With r2SCAN, we obtain for AgLa$_2$LiO$_2$Te$_2$ (P$\bar{4}$m2, #115) a volume of 22 Å³ per atom.
Calculations on C29H23OP (Cc) (at 1 GPa) with rVV10 yield a lattice constant a of 15.40 Å, a lattice constant b of 9.354 Å, a lattice constant c of 14.81 Å, a density of 1.368 g/cm³, a mean distance to the nearest neighbour of 1.149 Å and a shortest distance from O to its first shell of neighbours of 1.512 Å. When C29H23OP (Cc) is measured, a = 15.88, b = 9.954, c = 15.133 Å (single crystal, 273 K, single-crystal X-ray diffraction, on the paper's own axes).
Calculations on Cr$_2$LiIO$_6$ (R3, #146) with HSE06 yield a theoretical smallest direct gap of 3.540 eV and a largest spin moment on one atom of 2.810 μB.
Calculations on Co$_5$Y$_2$As$_2$ (P4/mmm, #123) (on the lattice of Y2Co5P2) with PBEsol yield a mean distance to the nearest neighbour of 2.380 Å and a mean distance from the As site to its 4 nearest neighbours of 2.194 Å.
Calculations on Cd$_3$PbS$_3$Se (R3m, #160) with r2SCAN yield an energy of formation of -0.7 eV per atom.
With PBEsol, we obtain for AgCuPS4 (I-4) an energy of formation of -0.2 eV per atom.
With r2SCAN, we obtain for BaSn2 (P6/mmm) a density of states within about 0.2 eV of the Fermi level of 0.505 states/eV per atom, an elastic constant C11 of 46.92 GPa, an elastic constant C12 of 53.55 GPa, an elastic constant C13 of 14.04 GPa, an elastic constant C33 of 42.95 GPa and an elastic constant C44 of 20.34 GPa.
With r2SCAN, we obtain for AlNiNbTa (F$\bar{4}$3m, #216) (on the lattice of TaMoNiAl) a density of states within about 0.2 eV of the Fermi level of 1.321 states/eV per atom, a mean Fermi velocity of 2.315 10⁵ m/s, a shear modulus (Hill average) of 33.90 GPa, a Young's modulus (Hill average) of 96.23 GPa, an elastic constant C11 of 240.6 GPa and an elastic constant C12 of 177.7 GPa.